DFT results

1. TaNbN [P3m1], C substituting for N, 1 in 9: DFT-PBEsol density of states N(E) averaged over approximately E_F ± 0.4 eV 0.407 states/eV per atom
2. WMoN2 [P63/mmc], neutral Mo-on-W antisite, 32-atom cell: DFT-PBEsol (remark: doubtful: the average over energy may be far from the value at the Fermi level itself, and can even change the other way) density of states N(E) averaged over approximately E_F ± 0.4 eV 0.387 states/eV per atom
3. antifluorite diiridium phosphide, (111) surface, film thickness 16.1 Å: DFT-PBE vacuum work function 5.00 eV
4. Mg3Zn3Se5O [R3], neutral Zn vacancy (site 2 of 3), 24-atom cell: RPBE (remark: doubtful: the moment doesn't fit the electron count, so bands are partly filled on this k-mesh) net μ_spin per cell 0.506 μB, maximum local spin moment 0.081 μB
5. S4 Ta1 W1 [No. 8]: PBE+D3(BJ) lattice parameter a 11.99 Å, b-axis lattice constant 3.233 Å, c-axis lattice parameter 5.612 Å, density ρ 7.624 g/cm3, ⟨d_NN⟩ 2.422 Å, angle between the a and c axes of the conventional cell 99.07 degrees
6. Ni3 Ru1 [No. 59], (100) surface, film thickness 6.2 Å: DFT-PBE (remark: doubtful: it includes the strain energy of another functional's geometry) γ_surf 2.26 J/m²
7. lanthanum cobaltate [No. 167], (11-20) surface, film thickness 8.1 Å: DFT-PBEsol (remark: doubtful) density of states N(E) averaged over approximately E_F ± 0.2 eV 0.691 states/eV per atom
8. Ge2 S1 Te1 [No. 8]: DFT-PBEsol calculated maximum bandgap in the neighbourhood of the Fermi energy 0.404 eV, calculated energy gap between occupied and unoccupied states 0.404 eV
9. Cd4 S1 Te3 [No. 25]: DFT (LDA) ΔE_f -0.42 eV atom⁻¹
10. Si4 Ta1 Ti1 [No. 22], (110) surface, film thickness 4.1 Å: DFT-r2SCAN (remark: doubtful: it includes the strain energy of another functional's geometry) γ_surf 2.05 J/m²
11. MoSSe [P-6m2], under +2% of biaxial strain in the (0001) plane: revPBE calculated maximum bandgap in the neighbourhood of the Fermi energy 0.404 eV, calculated energy gap between occupied and unoccupied states 0.404 eV; vs experiment: MoSSe (P3m1): band gap = 1.96 eV (film, 1 layer, 13 K, scanning tunnelling spectroscopy)
12. KSnO3 [P4mm]: DFT-PBE (remark: doubtful) density of states N(E) averaged over approximately E_F ± 0.4 eV 0.751 states/eV per atom
13. Ge1 Si2 [No. 12], Sn-on-Si substitution (site 3 of 4), sublattice concentration 1/16: DFT-PBEsol calculated maximum bandgap in the neighbourhood of the Fermi energy 0.417 eV, calculated energy gap between occupied and unoccupied states 0.417 eV
14. TiTaC2 [R-3m], (11-20) surface, 4.6 Å film: DFT-PBEsol density of states N(E) averaged over approximately E_F ± 0.2 eV 0.548 states/eV per atom
15. Mo1 S3 Se3 W2 [No. 8], atomically thin sheet, layer number N = 1: PBE+D3(BJ) cleavage energy 0.56 J/m²
16. Ga4AlP4As [R3m], (11-20) surface, 3.9 Å film: DFT-PBEsol ⟨d_NN⟩ 2.300 Å, film thickness t from the outermost nuclear positions 2.638 Å, shortest interatomic distance 2.280 Å